Simulation summary

When an atomically thin sheet of Mo2S3Se (on the lattice of Sn2S3Se) is calculated with DFT (PBEsol), the theoretical band gap is 0.0 eV. We ran rev-vdW-DF2 on MnTiO2Br2 in Pmm2 (+1% biaxial strain in the (001) plane) and found that its theoretical band gap is 0.0 eV. When ZrSi4GeN8 in I-4 (-1.6% biaxial strain in the (001) plane) is calculated with r2SCAN meta-GGA, the theoretical band gap is 3.0 eV. When Pb2STe in R-3m is calculated with PBEsol0, the theoretical band gap is 1.4 eV. In the lab, ScLaO3 (Pnma) shows a band gap of 6.0 eV (onset of optical conductivity). When ScLaO3 in C2/c is calculated with DFT-LDA, the theoretical band gap is 3.9 eV. When an atomically thin sheet of germanium monoselenide (+6% uniaxial strain along a shortest lattice vector, other dimensions held) is calculated with DFT (PBEsol), the theoretical band gap is 0.9 eV. We ran LAK on NaBaCeAsO6 in F-43m and found that its theoretical band gap is 2.1 eV. When an atomically thin sheet of tungsten disulphide (+1% biaxial strain in its plane) is calculated with DFT (PBEsol), the theoretical band gap is 1.8 eV. When Sc2InGaO6 in P-6m2 is calculated with r2SCAN meta-GGA, the theoretical band gap is 2.9 eV. We ran DFT (PBEsol) on YScGaN3 in I4mm and found that its theoretical band gap is 0.6 eV. We ran DFT (PBEsol) on copper iron selenide in P3m1 (+0.75% biaxial strain in the (0001) plane) and found that its theoretical band gap is 0.0 eV. We ran SCAN on ZnSiSb2 in R3m and found that its theoretical band gap is 0.0 eV. In experiments on unstrained ZnS (phase not stated), the band gap is 3.7 eV (0 K). When ZnS in P63/mmc (on the lattice of NiS) is calculated with WC, the theoretical band gap is 0.5 eV. In experiments on unstrained BiSBr (SbSI type, Pnma), the band gap is 1.88 eV. We ran HSE06@PBE on demicheleite-(Br) (BiSBr) in Pnma (-1.5% biaxial strain in the (100) plane) and found that its theoretical band gap is 2.6 eV. When YAlGaN3 in P3m1 is calculated with DFT (PBEsol), the theoretical band gap is 0.9 eV. When Hf5Nb3 in Pm (at 10 GPa) is calculated with WC, the theoretical band gap is 0.0 eV. When SiTeO4 in Cmmm is calculated with HSE06@PBE, the theoretical band gap is 1.2 eV. We ran r2SCAN+D3(BJ) on InCuH2O2 in C2 and found that its theoretical band gap is 0.0 eV. When Ga3PAs2 in Imm2 (-1.5% uniaxial strain along [001]) is calculated with HSE06@PBE, the theoretical band gap is 1.3 eV. We ran DFT-LDA on Hf2ZrTiSe8 in P-3m1 (-2.4% biaxial strain in the (0001) plane) and found that its theoretical band gap is 0.0 eV. We ran r2SCAN meta-GGA on Zr4Al2SbP in Pm (-1.5% biaxial strain in the (001) plane) and found that its theoretical band gap is 0.0 eV. We ran PBE0@PBE on MgZn5O6 in R3 (+2% biaxial strain in the (0001) plane) and found that its theoretical band gap is 3.7 eV. We ran DFT (PBEsol) on Cs2LiInCl6 in P4/mmm (+1.6% biaxial strain in the (001) plane) and found that its theoretical band gap is 1.1 eV. We ran DFT-LDA on BaCaTi2O6 in Amm2 and found that its theoretical band gap is 2.0 eV.